{"formula": "Sn2PbSi", "sg": "P3m1", "case": "on the lattice of Sn2GeSi", "xc": "DFT (PBEsol)", "DOS within ~0.2 eV of E_F [states/eV per atom]": 0.167}
{"formula": "BGe2Ta", "sg": "R3m", "xc": "DFT (PBE)", "DOS within ~0.2 eV of E_F [states/eV per atom]": 0.297, "Fermi-surface average of v_F [10⁵ m/s]": 7.441}
{"formula": "HgPBr", "sg": "Cm", "case": "+1.5% biaxial strain in the (001) plane", "xc": "PBE+D3(BJ)", "DOS within ~0.2 eV of E_F [states/eV per atom]": 0.095, "strain energy E_s [meV per atom]": 3.371, "average in-plane normal stress (+ tensile, − compressive) [GPa]": 1.304}
{"formula": "C2HfNb", "sg": "P4/mmm", "case": "on the lattice of TaNbC2", "xc": "revTPSS", "DOS within ~0.2 eV of E_F [states/eV per atom]": 0.282, "Fermi-surface average of v_F [10⁵ m/s]": 7.293}
{"formula": "SbVC2", "sg": "P63mc", "xc": "DFT (r2SCAN)", "DOS within ~0.2 eV of E_F [states/eV per atom]": 0.550}
{"formula": "AuCu4Pd3", "sg": "Pmm2", "case": "-1% uniaxial strain along [001]", "xc": "DFT (PBE)", "remark": "doubtful: the k-mesh, or the interpolation on it, may be too coarse", "DOS within ~0.2 eV of E_F [states/eV per atom]": 0.418}
{"formula": "ordered Ge0.25Si0.75", "sg": "R-3m", "xc": "PBEsol+SOC", "DOS within ~0.2 eV of E_F [states/eV per atom]": 0.451, "Fermi-surface average of v_F [10⁵ m/s]": 8.315}
{"formula": "CoAs", "sg": "P63/mmc", "xc": "DFT (PBEsol)", "DOS within ~0.2 eV of E_F [states/eV per atom]": 0.629, "Fermi-surface average of v_F [10⁵ m/s]": 4.831}
{"formula": "CuGaSe2", "sg": "Pmn21", "xc": "DFT-LDA", "DOS within ~0.2 eV of E_F [states/eV per atom]": 0.048}
{"formula": "ordered Zr0.5Ti0.5NbN2", "sg": "R3m", "case": "-2% biaxial strain in the (0001) plane", "xc": "DFT (r2SCAN)", "DOS within ~0.2 eV of E_F [states/eV per atom]": 0.421, "average in-plane normal stress (+ tensile, − compressive) [GPa]": -9.155}
{"formula": "β-cobalt", "experimental value": "Co (cubic close-packed (fcc), nanocrystalline, Fm-3m): ordered moment 1.8 μB (film, 21.6 nm, for Co, 300 K, SQUID magnetometry)", "xc": "DFT (PBE)", "DOS within ~0.2 eV of E_F [states/eV per atom]": 1.123, "Fermi-surface average of v_F [10⁵ m/s]": 3.816, "spin polarization around the Fermi energy [%]": -73.75, "maximum local spin moment [Bohr magnetons]": 1.683}
{"formula": "ordered NiGe0.25Si0.75", "sg": "R3", "case": "+1% biaxial strain in the (0001) plane, other dimensions held", "xc": "DFT (r2SCAN)", "DOS within ~0.2 eV of E_F [states/eV per atom]": 0.321, "strain energy E_s [meV per atom]": 2.876, "average in-plane normal stress (+ tensile, − compressive) [GPa]": 3.944}
{"formula": "NbSi2Ti", "sg": "Pmmm", "case": "+1.5% uniaxial strain along [010]", "xc": "DFT (PBE)", "DOS within ~0.2 eV of E_F [states/eV per atom]": 0.587, "Fermi-surface average of v_F [10⁵ m/s]": 4.599, "strain energy E_s [meV per atom]": 1.570, "σ_uniaxial (tensile > 0) [GPa]": 2.081}
{"formula": "NSiTiZr", "sg": "R3m", "xc": "DFT (r2SCAN)", "DOS within ~0.2 eV of E_F [states/eV per atom]": 0.516, "Fermi-surface average of v_F [10⁵ m/s]": 4.808}
{"formula": "BrFe2P", "sg": "R-3m", "case": "at 3 GPa", "xc": "revTPSS", "remark": "doubtful", "DOS within ~0.2 eV of E_F [states/eV per atom]": 0.300, "spin polarization around the Fermi energy [%]": -44.59}
{"formula": "B2 ruthenium aluminide", "sg": "Pm-3m", "case": "-1.5% uniaxial strain along [001]", "xc": "DFT (PBEsol)", "DOS within ~0.2 eV of E_F [states/eV per atom]": 0.763, "Fermi-surface average of v_F [10⁵ m/s]": 5.730, "strain energy E_s [meV per atom]": 2.352, "σ_uniaxial (tensile > 0) [GPa]": -3.751}
{"formula": "MnNiO4Pd2", "sg": "C2/m", "xc": "DFT (PBEsol)", "DOS within ~0.2 eV of E_F [states/eV per atom]": 0.506, "spin polarization around the Fermi energy [%]": -9.93, "maximum local spin moment [Bohr magnetons]": 2.483}
{"formula": "NbWCN", "sg": "Pmm2", "xc": "DFT (PBEsol)", "DOS within ~0.2 eV of E_F [states/eV per atom]": 0.116}
{"formula": "MoReS2Se2", "sg": "R3m", "xc": "PBE+D3(BJ)", "DOS within ~0.2 eV of E_F [states/eV per atom]": 0.478}
{"formula": "Au2LaSi2", "sg": "I4/mmm", "xc": "DFT (PBE)", "DOS within ~0.2 eV of E_F [states/eV per atom]": 0.284}
{"formula": "AsBC2", "sg": "Pmm2", "case": "-1% biaxial strain in the (100) plane", "xc": "DFT (PBEsol)", "DOS within ~0.2 eV of E_F [states/eV per atom]": 0.015, "strain energy E_s [meV per atom]": 3.799, "average in-plane normal stress (+ tensile, − compressive) [GPa]": -6.632}
{"formula": "TaSiC2", "sg": "P3m1", "xc": "PW91", "DOS within ~0.2 eV of E_F [states/eV per atom]": 0.209}
{"formula": "C2NbTi", "sg": "P4/mmm", "case": "+4.5% biaxial strain in the (001) plane", "xc": "DFT (r2SCAN)", "DOS within ~0.2 eV of E_F [states/eV per atom]": 0.328, "Fermi-surface average of v_F [10⁵ m/s]": 6.478}
{"formula": "TiSn2Se6", "sg": "R-3", "case": "-1.5% biaxial strain in the (0001) plane, other dimensions held", "xc": "vdW-DF2", "DOS within ~0.2 eV of E_F [states/eV per atom]": 0.613, "strain energy E_s [meV per atom]": 3.676, "average in-plane normal stress (+ tensile, − compressive) [GPa]": -1.474}